LuNi2B2C (space group I4/mmm) | linear response in PBEsol | dimensionless e-ph coupling constant 0.82; vs experiment: electron–phonon coupling constant 1.14 (single crystal, by McMillan's formula, from Tc and the Debye temperature)
Rb3CuO2 (space group P41212) | r2SCAN+U | enthalpy of formation -1.2 eV per atom